Simulation summary

With PBEsol, we obtain for lanthanum monosilicide (Cmcm, no. 63) an E_form of -0.79 eV/atom. Experiment gives LaSi (Pnma) a formation enthalpy of -130 kJ/mol (298 K). With HSE06, we obtain for V(Ca)⁰ (site 2 of 2) in calcium magnesium hydride Ca₄Mg₃H₁₄ (P31m, no. 157) (63-atom host supercell) a theoretical largest eigenvalue gap in the neighborhood of the Fermi level of 3.911 eV and a theoretical electronic gap between occupied and empty levels of 0.000 eV. Calculations on a (110) slab of Mn₂CoSn intermetallic (F4̄3m, no. 216) (4.2 Å slab) with PBEsol (remark: doubtful: the cells may be in different spin or electronic states, so their differences needn't come from the stated change) yield an average DOS within approximately ±0.2 eV of the Fermi level of 0.894 states/eV per atom, a spin polarisation in the vicinity of the Fermi level of -28.59 % and a maximum spin magnetic moment on a single atom of 3.660 Bohr magnetons. Calculations on a (112̄0)-oriented Ac₂S₂Te surface (P3̄m1, no. 164) (7.3 Å slab) with PBEsol yield a VBM depth below vacuum of 4.03 eV. Calculations on Cs(Ba) (site 1 of 2) in barium tungsten oxide Ba₂WO₅ (Pnma, no. 62) (1 of 8 replaced) with r2SCAN yield a unit-cell parameter a of 7.402 Å, a lattice constant b of 5.786 Å, a unit cell dimension c of 11.78 Å, a ⟨d⟩ from the doped site to its 10 NNs of 2.985 Å and an atomic volume change ΔΩ/Ω0 of 2.777 %. With HSE06, we obtain for barium triselenide (Cmcm, no. 63) an atomic volume of 34.5 A^3/atom. As measured, BaSe3 (P-421m) has a volume of 28.15 Å³/atom (diffraction). With r2SCAN+D3(BJ), we obtain for Zr₄Se₂Te₃S₃ (Cm, no. 8) a mean Te–neighbor distance (3 nearest neighbors) of 2.905 Å and a mean S–neighbor distance (3 nearest neighbors) of 2.570 Å. With MACE-MPA-0 (machine-learned potential), we obtain for dicalcium cuprate (Immm, no. 71) an atomic volume of 12.9 A^3/atom. When it is measured, the volume is 12.56 Å³/atom (diffraction). With r2SCAN+SOC, we obtain for the francium zinc arsenide FrZnAs (P6̄m2, no. 187) (remark: doubtful: it includes the strain energy of another functional's geometry) an E_form of -0.52 eV/atom. With MACE-MPA-0 (machine-learned potential), we obtain for Cs2MoOCl5 (I4mm) (remark: without LO-TO splitting) a maximum zone-center phonon frequency (no LO-TO splitting) of 885 cm⁻¹. Calculations on V(Cs)⁰ (10-fold site) in Cs₄SSe (R3̄m, no. 166) (24-atom host supercell) with LDA yield a total spin moment ms of the cell of 0.928 Bohr magnetons and a maximum spin magnetic moment on a single atom of 0.059 Bohr magnetons. Calculations on Sb(S) (4-fold site) in titanium vanadium sulfide TiVS₃ (P2₁/m, no. 11) (1 of 18 replaced) with r2SCAN yield an average DOS within approximately ±0.4 eV of the Fermi level of 0.627 states/eV per atom. With PBEsol, we obtain for Co2Ge3Sn (Aem2) an average DOS within approximately ±0.4 eV of the Fermi level of 0.529 states/eV per atom. With r2SCAN, we obtain for Hf(Ta) (14-fold site) in Ta₄Mo₃ intermetallic (I4/mmm, no. 139) (1 of 20 replaced) an average DOS within approximately ±0.4 eV of the Fermi level of 0.899 states/eV per atom. With r2SCAN+D3(BJ)-ATM, we obtain for a sheet of ZrSn4S10 (C2/m) (2 layers) a VBM depth below vacuum of 6.97 eV. With PBEsol, we obtain for U₂SiGeO₈ (C2, no. 5) a total spin moment ms of the cell of 8 Bohr magnetons and a maximum spin magnetic moment on a single atom of 1.659 Bohr magnetons.